DFT results

Compound; Space group; System; Method; Remark; Result; experiment
HfWN₂; #187; -; PET-OMat-S (machine-learned potential); -; volume 11 Å³/atom; -
InGa₂AlSb₄; #25; -; DFT-PBEsol; -; "shear modulus (Hill average) 27.18 GPa; Young's modulus (Hill average) 69.05 GPa; Poisson's ratio (Hill average) 0.270; Vickers hardness (empirical estimate) 4.104 GPa; longitudinal speed of sound in a polycrystal 4.042 km/s"; -
Hf₂TiVN₄; #99; -; DFT (r2SCAN); -; "lattice constant a 3.097 Å; lattice constant c 8.778 Å; density 10.10 g/cm³; mean distance to the nearest neighbour 2.078 Å; shortest distance from Hf to its first shell of neighbours 2.076 Å; longest distance from Hf to its first shell of neighbours 2.372 Å"; -
InGaO3; I4/mcm; at 9 GPa; DFT-PBE; -; calculated smallest direct gap 0.535 eV; InGaO3 (β-Ga2O3 type, C2/m) at ambient pressure: band gap = 3.3 eV (approximate)
CdB₂CGe; #46; at 9 GPa; DFT-PBE; -; volume 13 Å³/atom; -
ordered Si₀.₅Ge₂.₅N₄; #6; +1.5% uniaxial strain along [001]; DFT-PBEsol; -; volume 12 Å³/atom; -
CdNiCl₄; #82; on the lattice of CdZnCl4; DFT-PBE; -; net magnetic moment 0.3 μB/atom; -
Ag3As; P63cm; -; DFT (LDA); -; density of states within about 0.4 eV of the Fermi level 0.252 states/eV per atom; -
caesium aluminate; #227; -; GW (G0W0 from PBE); -; calculated band gap 6.7 eV; -
Mg₂GeSnN₄; #7; +1% biaxial strain in the (001) plane; DFT-PBE; -; mean electron effective mass 0.19 m_e; -
HfVS₂Se₂; -; free-standing 2D crystal; WC; -; "density of states within about 0.2 eV of the Fermi level 0.434 states/eV per atom; spin polarisation near the Fermi level 82.16 %; largest spin moment on one atom 1.157 μB"; -
Sr₂SnPbO₆; #25; -; DFT-PBEsol; doubtful; density of states within about 0.2 eV of the Fermi level 0.018 states/eV per atom; -
elemental bismuth-I; -; -; DFT-PBE; doubtful; density of states within about 0.4 eV of the Fermi level 0.204 states/eV per atom; -
thallium gallium ditelluride; -; free-standing 2D crystal, +1.5% uniaxial strain in its plane, at right angles to a shortest lattice vector, other dimensions held; DFT-PBEsol; -; "energy relative to the unstrained cell 1.113 meV/atom; uniaxial stress, positive in tension 0.682 N/m"; -
TiWAl10; P312; -; EAM (force field); -; "shear modulus (Hill average) 21.17 GPa; Young's modulus (Hill average) 57.53 GPa; elastic constant C11 106.7 GPa; elastic constant C12 59.58 GPa; elastic constant C13 44.07 GPa; elastic constant C33 103.0 GPa"; -
ordered InSe₀.₅S₀.₅; -; free-standing 2D crystal, +1.5% biaxial strain in its plane; RPBE; doubtful; electron affinity 4.4 eV; -
zinc aluminate spinel; #227; +3% biaxial strain in the (001) plane; DFT-PBE; without LO-TO splitting; highest zone-center phonon frequency 711 cm-1; unstrained ZnAl2O4 (Fd-3m): highest zone-centre phonon = 758 cm⁻¹ (single crystal, Raman)
ThCr2Si2-type BaPd2As2; I4/mmm; started as I4/mmm; DFT-PBEsol; -; "density 8.056 g/cm³; mean distance to the nearest neighbour 2.725 Å; lattice constant a 4.446 Å; lattice constant c 10.43 Å; shortest distance from Pd to another atom 2.550 Å"; a = 4.486, c = 10.315 Å (high-temperature form, ThCr2Si2 type)
SrCaZrFeO6; F-43m; -; DFT-PBEsol; -; "density of states within about 0.2 eV of the Fermi level 0.348 states/eV per atom; spin polarisation near the Fermi level -100 %; largest spin moment on one atom 1.692 μB"; -
Y2ScInN4; C2/m; -; r²SCAN0; -; calculated smallest direct gap 3.424 eV; -
CdPbSSe; R3m; +0.8% biaxial strain in the (0001) plane; DFT-PBEsol; -; volume 24 Å³/atom; -
Sn2GeSi; Pmm2; -; GFN1-xTB (tight binding); -; volume 28 Å³/atom; -
Na2MnN2; P-3m1; -; SevenNet-l3i5 (machine-learned potential); -; bulk modulus 59 GPa; -
SnGe₂SiO₈; #5; +1.5% biaxial strain in the (100) plane; DFT-PBEsol; -; volume 16 Å³/atom; -
SnGe3; P63mc; +1% biaxial strain in the (0001) plane; DFT (r2SCAN); without LO-TO splitting; highest zone-center phonon frequency 259 cm-1; -
RhNi₃Al₄; #123; -; SevenNet-0 (machine-learned potential); -; formation energy -0.8 eV/atom; -
TiNbO₄; #31; -; SevenNet-l3i5 (machine-learned potential); -; lowest optical phonon at the zone centre (negative if imaginary) 70.09 cm⁻¹; -
L10 NiFe; #123; +1% uniaxial strain along [100], other dimensions held; DFT-PBE; -; net magnetic moment 1.6 μB/atom; unstrained Fe0.5Ni0.5 (alloy, Fm-3m): saturation moment per atom = 1.69 μB (experimental value quoted from Swartzendruber et al.)
WMoS₂Te₂; #187; -; rVV10; without LO-TO splitting; highest zone-center phonon frequency 382 cm-1; -
Nb₂V₂WMo; #12; -; DFT (LDA); -; calculated band gap 0.0 eV; -
ordered Sn₀.₅Ge₀.₅S₂; -; free-standing 2D crystal; DFT-PBEsol; -; electron affinity 5.5 eV; -
ordered EuS₀.₅Te₀.₅; #166; -; SCAN; doubtful: it includes the strain energy of another functional's geometry; formation energy -2.1 eV/atom; -